DFT results

Calculations on the (0001) face of C40 WSi2 (11.1 Å slab) with DFT (LDA) yield a workfunction of 4.46 eV. As measured, WSi2 (I4/mmm) has a work function of 4.62 eV.
With PET-OMat-S (machine-learned potential), we obtain for In_Zn in rhombohedral AlZnScO4 (R3m, No. 160) (ε_biaxial = -3%, strain plane (0001) in the ordered-cell basis, doping level 1/4) an energy of substitution of 1.72 eV.
Calculations on the (11-20) surface of Al2PSb (R3m) (8.3 Å film) with GLLB-SC yield a calculated direct gap E_g,dir of 2.239 eV.
With DFT (LDA), we obtain for In_Pb (site 2 of 2) in trigonal SnCdPb4Te6 (P-3m1, No. 164) (sublattice concentration 1/12) (remark: doubtful: it includes the strain energy of another functional's geometry) an energy of substitution of 0.31 eV.
With DFT (LDA), we obtain for rhombohedral Hg2Cd3S4Se (R3m, No. 160) a calculated occupied-unoccupied gap of 0.023 eV.
With r2SCAN+rVV10, we obtain for In substituting for Sn in SrLiSn (P63/mmc) (25% In) a density of states within about 0.4 eV of the Fermi energy of 0.248 states/eV per atom.
Calculations on monoclinic MoWO4 (Cm, No. 8) with PET-OMAD-S+D3(BJ) (machine-learned potential) yield a frequency of the lowest Γ-point optical mode (negative values denote imaginary frequencies) of 191.0 1/cm.
Calculations on the (110) face of zinc-blende GaP (F-43m, No. 216) (7.8 Å slab) with WC yield an electron affinity (EA) of 4.22 eV. In the lab, the (110) surface of GaP (F-43m) shows an electron affinity of 3.74 eV ((110) face, photoemission ionisation energy less the band gap).
Calculations on the (010) face of orthorhombic FeTe2 (6.2 Å slab) with DFT (PBEsol) yield a workfunction of 4.78 eV.
Calculations on a neutral N interstitial in AlN (F-43m) (32-atom cell, Al-rich) with DFT (PBEsol) yield a defect formation energy of 8.17 eV.
With DFT (PBEsol), we obtain for the (11-20) face of trigonal Ni2Pd (P-3m1, No. 164) (6.5 Å slab) a workfunction of 4.69 eV.
Calculations on the (001) face of tetragonal SnF2 (P4_12_12, No. 92) (10.6 Å slab) with DFT (PBEsol) yield an ionization potential (IP) of 5.64 eV.
With PET-OMat-S (machine-learned potential), we obtain for rhombohedral Zn3Cd2S3Se2 (R3m, No. 160) (remark: without LO-TO splitting) a highest optical phonon frequency at Γ of 310 1/cm.
Calculations on monoclinic Sn2Si7Ge (Cm, No. 8) with MACE-MPA-0 (machine-learned potential) yield a G_H of 33.55 GPa, a polycrystalline Young's modulus (Hill) of 87.71 GPa, a highest phonon frequency at q = 0 for the cell used in the calculation of 415.1 1/cm, a ΔH_mix relative to SnGe4 (C2/m) and SnSi4 (C2/m) of 9.036 meV per atom, a ν (Hill average) of 0.307 and a Vickers hardness (empirical model) of 5.067 GPa.
Calculations on V_Sb (q = 0) (site 6 of 6) in triclinic Sb2SeTe2 (P1, No. 1) (30-atom simulation cell) with PBE+D3 yield a calculated occupied-unoccupied gap of 0.000 eV.
Calculations on the (100) face of tetragonal BiCuAu (P4/nmm, No. 129) (6.3 Å slab) with DFT (PBEsol) yield a density of states within about 0.2 eV of the Fermi energy of 0.562 states/eV per atom.
With DFT (PBEsol), we obtain for the (11-20) face of rhombohedral AlNi (R-3m, No. 166) (8.1 Å slab) an average distance from each atom to its closest neighbor of 2.432 Å, a film thickness t from the outermost nuclear positions of 6.901 Å and a shortest interatomic contact of 2.339 Å.
Calculations on trigonal AlKGeO4 (P31c, No. 159) with PBEsol+D3(BJ) (remark: doubtful: it includes the strain energy of another functional's geometry) yield a formation energy per atom of -2.29 eV/atom.
With HSEsol, we obtain for monoclinic Ga3AlN2P2 (Pm, No. 6) (remark: doubtful: it includes the strain energy of another functional's geometry) a ΔH_mix relative to Ga2NP (Pmn21) and Al2NP (Pmn21) of -31.81 meV per atom.
With PET-OMAD-S (machine-learned potential), we obtain for the (010) face of α-PdBi2 (6.5 Å slab) an E_surf of 0.61 J/m².
With DFT (LDA), we obtain for rhombohedral ZnCdS2 (R3m, No. 160) (remark: doubtful: it includes the strain energy of another functional's geometry) a formation energy per atom of -0.75 eV/atom.
Calculations on V_Cs (q = 0) in orthorhombic RbCs2 (Fmmm, No. 69) (27-atom simulation cell) with DFT (PBEsol) yield a density of states within about 0.4 eV of the Fermi energy of 1.079 states/eV per atom.
With DFT (LDA), we obtain for Ge_Al in cubic Al4GaCuO8 (F-43m, No. 216) (sublattice concentration 1/8) a cell parameter a of 8.088 Å, an average distance from the dopant site to its 6 nearest neighbors of 2.014 Å and a volumetric strain based on volume per atom of 2.887 %.
Calculations on orthorhombic ZnMgO2 (Cmmm, No. 65) with DFT (r2SCAN) yield a V/N of 12.3 Å^3/atom.